Within DFT-HSE06, Al4SnC2Se (P-6m2) (remark: doubtful: it includes the strain energy of another functional's geometry) is found to have a formation energy of -0.13 eV/atom.
Within HSEsol, NiAs-type VS (P63/mmc) is found to have a calculated band gap of 0.00 eV.
Within r2SCAN+rVV10, W2HfO8 (P-3m1) is found to have a calculated smallest direct gap of 4.206 eV.
SnTi3 (Pm-3m) was studied in DFT-PBEsol, where its volume equals 17.4 Å³/atom.
Ni9Pt2Co (P-3m1) (-1% biaxial strain parallel to (0001)) was studied in DFT-PBEsol, where its strain normal to the (0001) plane equals 0.672 %.
LuWN3 (R3c) was studied in DFT-PBEsol, where its calculated smallest direct gap equals 1.533 eV.
Ni4PtFeMn4 (P4/m) was studied in DFT-HSE06 (remark: doubtful: it relaxed to a cell whose proportions differ from the given one's by over 8%), where its formation energy equals -0.43 eV/atom.
Within SCAN, CdAg2GeS3Se (Cm) is found to have a mean electron effective mass of 0.12 m_e.
Within DFT-HSE06, PdBaO3 (P63/mmc) is found to have a volume of 14.8 Å³/atom.
ordered SrSn0.75Si0.25 (Pmm2) was studied in DFT-r2SCAN, where its volume equals 33.2 Å³/atom.
Within SevenNet-l3i5 (machine-learned potential), HgPb2Se2Cl2 (C2/m) is found to have a formation energy of -0.66 eV/atom.
CuAu-ordered In0.5Ga0.5P (+2.4% biaxial strain parallel to (001)) was studied in mBJ, where its mean electron effective mass equals 0.15 m_e. Experimentally, In0.5Ga0.5P (alloy, F-43m) has an electron mass of 0.092 m_e (film, optically detected cyclotron resonance).
Within DFT-r2SCAN, Pd2Co3 (R-3m) ((11-20)-layered antiferromagnetic order) is found to have a net magnetic moment of 0.00 μB/atom.
HfSn4Se10 (P-3m1) (+1% biaxial strain in the (0001) plane, other dimensions held) was studied in rev-vdW-DF2, where its calculated band gap equals 0.35 eV.
GaInCu2S4 (I-42m) was studied in DFT-PBEsol, where its lowest optical phonon at the zone centre (negative if imaginary) equals 69.20 cm⁻¹.
SrClI (C2/m) was studied in PBEsol+D3(BJ), where its volume equals 33.6 Å³/atom.
Within DFT-PBEsol, SrO2 (I4/mmm) (under 9 GPa) (remark: doubtful) is found to have a hole mass (harmonic mean over directions) of 2.197 m_e.
InB2P2Sb (P3m1) was studied in vdW-DF3-opt1, where its volume equals 18.2 Å³/atom.
Within SevenNet-l3i5 (machine-learned potential), CsPdO6Cl (P312) is found to have a formation energy of -0.05 eV/atom.
Sc2C (P-3m1) (under 4 GPa) was studied in DFT (LDA), where its density of states within about 0.2 eV of the Fermi level equals 0.899 states/eV per atom and its mean Fermi velocity equals 2.059 10⁵ m/s.
MnLa3Mg (Pm-3m) was studied in MACE-MPA-0 (machine-learned potential), where its formation energy equals 0.07 eV/atom.
MgCu7O8 (Cm) was studied in DFT-PBEsol, where its volume equals 11.2 Å³/atom.
Within DFT-r2SCAN, AlAgSe2 (Ama2) is found to have a volume of 24.8 Å³/atom. In the lab, AlAgSe2 (I-42d) shows a volume of 23.83 Å³/atom (diffraction).
Within DFT-r2SCAN, GaAlRu4La4 (C2) (+2.4% biaxial strain parallel to (100)) is found to have a volume of 22.7 Å³/atom.
ReB3 (R-3m) was studied in DFT-r2SCAN, where its volume equals 9.1 Å³/atom.
SnPb3Se3Te (Amm2) (-2% biaxial strain parallel to (001)) was studied in PET-MAD-S 1.6 (machine-learned potential), where its volume equals 29.8 Å³/atom.
Sc2GeO5 (C2/c) (-1% uniaxial strain parallel to [010]) was studied in DFT-r2SCAN, where its static dielectric constant equals 11.3.
Within rVV10, GeH3F (P21/c) is found to have a calculated smallest direct gap of 5.167 eV.
Cd2SrSb2 (P-3m1) was studied in DFT-r2SCAN, where its elastic constant C33 equals 67.85 GPa, its elastic constant C44 equals 14.81 GPa, its Poisson's ratio (Hill average) equals 0.289, its longitudinal speed of sound in a polycrystal equals 3.431 km/s, its transverse speed of sound in a polycrystal equals 1.868 km/s and its elastic Debye temperature equals 197.9 K.
ReW8 (I4/mmm) (constrained to the Nb8Re lattice) was studied in HSE12s, where its calculated band gap equals 0.00 eV.
ZnSn2BeTe4 (C2/m) was studied in MS0, where its density of states within about 0.2 eV of the Fermi level equals 0.287 states/eV per atom.
NbO (P4/nmm) was studied in RPA@r2SCAN, where its formation energy equals -1.85 eV/atom. Measurements on NbO (Pm-3m) find a formation enthalpy of -405.8 kJ/mol (298 K).